First-principles data

Calculations on CdRbCl3 (Pnma, orthorhombic) with r²SCAN+rVV10 yield an energy above hull of 0.0 meV/atom, a cohesive energy of 3.05 eV/atom and a density of 3.80 g/cm³.
Calculations on sodalite-type Al6Ca4O12Te with r2SCAN yield an elastic constant (C11) of 122 GPa, an elastic constant (C12) of 80.0 GPa and an elastic constant (C44) of 39.6 GPa.
With r2SCAN, we obtain for SrAg2F8 (I422) a strongest Raman line of 529 cm-1, a strongest Raman line percent of area of 46, a strongest Raman line efficiency of 330 ×10⁻⁹ per cm per sr, a total Raman efficiency of 730 ×10⁻⁹ per cm per sr and a mean electronic permittivity of 2.54.
Calculations on SnSrS3 (Pnma, orthorhombic) (at a temperature of 300 K) with r2SCAN yield a frequency below which heat is carried in 100 nm grains (50%) of 59 cm-1 and a frequency below which heat is carried in 100 nm grains (90%) of 143 cm-1.
With r2SCAN, we obtain for PrP3O9 (C2221, orthorhombic) a highest polar longitudinal frequency of 1363 cm-1.
With r²SCAN+rVV10, we obtain for C10H8MnO6 (C2/c, monoclinic) a vibrational free energy (50 K) of 189 meV/atom, a vibrational free energy (100 K) of 188 meV/atom, a vibrational free energy (200 K) of 182 meV/atom, a vibrational free energy (298 K) of 172 meV/atom, a vibrational free energy (600 K) of 120 meV/atom and a vibrational free energy (1000 K) of 13 meV/atom.
With r2SCAN, we obtain for BiCa4SbO (I4mm, tetragonal) (remark: signs depend on the cell's orientation) a second-harmonic coefficient (d31) of -2.70 pm/V and a second-harmonic coefficient (d33) of 1.91 pm/V.
With r2SCAN, we obtain for cubic V2ZrO7 (Pa-3, cubic) (remark: without LO-TO splitting) a highest zone-center phonon frequency of 1046 cm-1. In experiments on V2ZrO7 (Pa-3), the highest zone-centre phonon is 1023 cm⁻¹ (powder, 295 K, Raman).
With r2SCAN, we obtain for Ca2NiN2 (I4/mmm) (at 300 K) a lattice thermal conductivity within one 100 nm grain (a) of 8.2 W/(m K), a lattice thermal conductivity within one 100 nm grain (b) of 8.2 W/(m K) and a lattice thermal conductivity within one 100 nm grain (c) of 13 W/(m K).
Calculations on VCaSrF6 (P-31c, trigonal) with r²SCAN+U yield a rms displacement at 298 K (Sr, c) of 0.091 Å, a rms displacement at 298 K (Sr, perpendicular to c) of 0.107 Å, a rms displacement at 298 K (Ca, c) of 0.134 Å, a rms displacement at 298 K (Ca, perpendicular to c) of 0.096 Å, a rms displacement at 298 K (V, c) of 0.111 Å and a rms displacement at 298 K (V, perpendicular to c) of 0.088 Å.
With r2SCAN, we obtain for the 2p core orbital of vanadium in L12 Co3V (reference: vanadium, in space group 229) a binding energy from the Fermi level of 512.80 eV, a binding energy shift of 0.70 eV, an initial state part of the shift of 0.99 eV and a screening part of the shift of -0.28 eV.
Calculations on InCdAgS3 (Cm, monoclinic) with r²SCAN+rVV10 and r²SCAN yield a largest shear thickness coupling k2 of 8.5 %, a largest clamped film e31f of 0.47 C/m² and a largest harvesting figure of 2.6 GPa.